crystal; symmetry; case; theory; remark; result; observed
TaLaBa2O6; C2/m; -; r²SCANh; -; "calculated largest eigenvalue gap in the neighborhood of the Fermi level 4.925 eV; calculated E_LUMO − E_HOMO 4.925 eV"; -
ZnIn2SiO6; R-3; -; SCAN; -; "calculated largest eigenvalue gap in the neighborhood of the Fermi level 2.294 eV; calculated E_LUMO − E_HOMO 2.294 eV"; -
Ag4Te11SI4; P1; widely separated impurity pair; HSE06; -; "calculated largest eigenvalue gap in the neighborhood of the Fermi level 1.836 eV; calculated E_LUMO − E_HOMO 1.836 eV; pair binding energy (negative = bound) -0.036 eV"; -
In4Se3S; Pm; neutral vacant selenium site (VSe) (site 1 of 3), 32 atoms per supercell; LDA; -; "calculated largest eigenvalue gap in the neighborhood of the Fermi level 0.558 eV; calculated E_LUMO − E_HOMO 0.558 eV"; -
SnGeSi2O8; Pm; -; HSE06@PBE; -; "calculated largest eigenvalue gap in the neighborhood of the Fermi level 4.303 eV; calculated E_LUMO − E_HOMO 4.303 eV"; -
ZrHg3S2Cl6; P2_1/c; gallium at the mercury position (GaHg) (site 1 of 2), 1 in every 6 substituted; HSE06; doubtful: a missing or small moment may come from starting with too little spin, or none; "calculated largest eigenvalue gap in the neighborhood of the Fermi level 2.452 eV; calculated E_LUMO − E_HOMO 0.000 eV"; -
Sn6SiO8; I-4m2; iron at the tin position (FeSn), 1 in every 12 substituted; ωB97X; -; "calculated largest eigenvalue gap in the neighborhood of the Fermi level 6.652 eV; calculated E_LUMO − E_HOMO 6.652 eV; total magnetic moment per cell 4 Bohr magnetons; maximum local spin moment 3.599 Bohr magnetons"; -
MgCdZn2O4; Pmm2; Al substituting for Zn, 1 in 8; HSE06; -; "calculated largest eigenvalue gap in the neighborhood of the Fermi level 2.160 eV; calculated E_LUMO − E_HOMO 0.000 eV"; -
AlGaCu2O4; Pmma; neutral vacant gallium site (VGa), 32 atoms per supercell; CAM-B3LYP; -; "calculated largest eigenvalue gap in the neighborhood of the Fermi level 1.729 eV; calculated E_LUMO − E_HOMO 0.000 eV; total magnetic moment per cell 3 Bohr magnetons; maximum local spin moment 0.303 Bohr magnetons"; undoped CuAl0.5Ga0.5O2 (alloy, R-3m): band gap 2.84 eV (optical absorption)
Mg3S2Se; Immm; tellurium at the sulfur position (TeS), 1 in every 18 substituted; LDA; -; "calculated largest eigenvalue gap in the neighborhood of the Fermi level 1.903 eV; calculated E_LUMO − E_HOMO 1.903 eV"; -
Cs6OTe2; Fm-3m; -; DD-r²SCANH; -; "calculated largest eigenvalue gap in the neighborhood of the Fermi level 3.294 eV; calculated E_LUMO − E_HOMO 3.294 eV"; -
SiC; P3m1; -; HSE06; -; "calculated largest eigenvalue gap in the neighborhood of the Fermi level 2.723 eV; calculated E_LUMO − E_HOMO 2.723 eV"; SiC (4H polytype, P63mc): band gap 3.26 eV
Ga8Te5S3; P3m1; -; HSE06+D3(BJ); -; "calculated largest eigenvalue gap in the neighborhood of the Fermi level 0.730 eV; calculated E_LUMO − E_HOMO 0.730 eV"; -
ZnAl2O4 spinel; Fd-3m; Ru substituting for Zn, 1 in 4; HSE06; -; "calculated largest eigenvalue gap in the neighborhood of the Fermi level 2.188 eV; calculated E_LUMO − E_HOMO 2.188 eV; total magnetic moment per cell 4 Bohr magnetons; maximum local spin moment 2.715 Bohr magnetons"; -
cubic CaSiO3 perovskite; -; barium at the calcium position (BaCa), 1 in every 8 substituted; QSGW; -; "calculated largest eigenvalue gap in the neighborhood of the Fermi level 7.201 eV; calculated E_LUMO − E_HOMO 7.201 eV"; -
rhombohedral BiFeO3; R3c; Si substituting for Fe, 1 in 6; HSE06; doubtful; calculated largest eigenvalue gap in the neighborhood of the Fermi level 1.353 eV; -
Ga3In5P4As4; Cm; -; HSE06; -; "calculated largest eigenvalue gap in the neighborhood of the Fermi level 1.082 eV; calculated E_LUMO − E_HOMO 1.082 eV"; -
Sc4C3; I-43d; yttrium at the scandium position (YSc), 1 in every 32 substituted; DD-RSH-CAM; -; "calculated largest eigenvalue gap in the neighborhood of the Fermi level 0.904 eV; calculated E_LUMO − E_HOMO 0.904 eV"; -
TlRbC2O6; R-3; neutral helium at an interstitial site (He(i)), 40 atoms per supercell; HSE06; -; "calculated largest eigenvalue gap in the neighborhood of the Fermi level 3.392 eV; calculated E_LUMO − E_HOMO 3.392 eV"; -
Be2SrK2F8; R-3m; boron at the beryllium position (BBe), 1 in every 8 substituted; HSE06; -; "calculated largest eigenvalue gap in the neighborhood of the Fermi level 9.178 eV; calculated E_LUMO − E_HOMO 0.000 eV"; -
W2S3Se; Imm2; -; HSE06+D3(BJ); -; "calculated largest eigenvalue gap in the neighborhood of the Fermi level 1.351 eV; calculated E_LUMO − E_HOMO 1.351 eV"; -
Ruddlesden-Popper TiSr2O4; -; scandium at the strontium position (ScSr), 1 in every 10 substituted; HSE06; -; "calculated largest eigenvalue gap in the neighborhood of the Fermi level 3.394 eV; calculated E_LUMO − E_HOMO 0.000 eV"; undoped TiSr2O4 (I4/mmm): band gap 3.52 eV (powder, 295 K, diffuse reflectance)
Pb4SeTe3; Pm; neutral vacant selenium site (VSe), 32 atoms per supercell; DD-RSH-CAM; -; "calculated largest eigenvalue gap in the neighborhood of the Fermi level 0.553 eV; calculated E_LUMO − E_HOMO 0.553 eV"; -
In6SSe8; Cm; neutral vacant selenium site (VSe) (site 3 of 8), 45 atoms per supercell; HISS; doubtful: the cells may differ in a second way, such as a distortion that only some of them made, so their differences needn't come from the stated change; "calculated largest eigenvalue gap in the neighborhood of the Fermi level 1.297 eV; calculated E_LUMO − E_HOMO 1.297 eV"; -
PbCd2Hg2Se5; P1; -; evGW0@r²SCAN; doubtful: the k-mesh, or the interpolation on it, may be too coarse; "calculated largest eigenvalue gap in the neighborhood of the Fermi level 1.443 eV; calculated E_LUMO − E_HOMO 1.443 eV"; -
MnCdNa2Cl6; R3; neutral vacant sodium site (VNa) (site 1 of 2), 30 atoms per supercell; HSEsol; -; "calculated largest eigenvalue gap in the neighborhood of the Fermi level 3.385 eV; calculated E_LUMO − E_HOMO 0.000 eV; total magnetic moment per cell 14 Bohr magnetons; maximum local spin moment 4.559 Bohr magnetons"; -
Al4PAs2Sb; Amm2; tellurium at the arsenic position (TeAs), 1 in every 12 substituted; HSE06; -; "calculated largest eigenvalue gap in the neighborhood of the Fermi level 1.363 eV; calculated E_LUMO − E_HOMO 0.000 eV"; -
SbSeCl; -; sheet; PBEsol; -; "calculated largest eigenvalue gap in the neighborhood of the Fermi level 1.179 eV; calculated E_LUMO − E_HOMO 1.179 eV"; -
Ga2InP3; P-4m2; -; DD-RSH-CAM; -; "calculated largest eigenvalue gap in the neighborhood of the Fermi level 2.034 eV; calculated E_LUMO − E_HOMO 2.034 eV"; -
AgC4N3; Cm; -; r²SCANh; -; "calculated largest eigenvalue gap in the neighborhood of the Fermi level 4.456 eV; calculated E_LUMO − E_HOMO 4.456 eV"; -
SrAl2O4; Ama2; N substituting for O (site 1 of 3), 3.12% N; PBEsol; doubtful; calculated largest eigenvalue gap in the neighborhood of the Fermi level 2.752 eV; undoped SrAl2O4 (P21): band gap 6.5 eV
Al5Ga3As3Sb5; Cm; -; HSE06; -; "calculated largest eigenvalue gap in the neighborhood of the Fermi level 0.424 eV; calculated E_LUMO − E_HOMO 0.424 eV"; -